In7P2As3Sb2 in R3m, +1.5% uniaxial strain along [0001], other dimensions held | r²SCAN | calculated band gap: 0.00 eV
Ta₆Te in C2/c | SevenNet-l3i5 (machine-learned potential) (remark: without LO-TO splitting) | highest zone-center phonon frequency: 267 cm-1
RbMg₄Sb₃ in P4/mmm, -0.5% axial strain in the [001] direction | HSE06 | calculated band gap: 1.34 eV
Pb in Pm-3n | OFR2 | calculated band gap: 0.00 eV; vs lab value: Pb (Fm-3m): band gap 0 eV (a metal, no gap)
C₄H₁₆Cl₆N₂Pt in Immm | r2SCAN+D3(BJ) (remark: doubtful) | hole mass (harmonic mean over directions): 4.671 m_e
Ga5P2AsSb2 in Imm2 | r2SCAN+D3(BJ) | formation energy: -0.31 eV/atom
Co₃Ga₂In₂ in R3̄m | PET-OMat-S (machine-learned potential) (remark: without LO-TO splitting) | highest zone-center phonon frequency: 243 cm-1
SrCoGaO₆ in P312 | HSE06 | net magnetic moment: 0.44 μB/atom